SnFe3 in No. 221
functional: TM
net magnetic moment μ: 1.73 μ_B/atom
experiment: SnFe3 (P63/mmc): net moment 1.7 μB/atom (at 2 K, by SQUID magnetometry, on a single crystal)

PdCoCaGe2(100) surface in No. 119, 4.1 Å thin film
functional: HSE
net magnetic moment μ: 0.29 μ_B/atom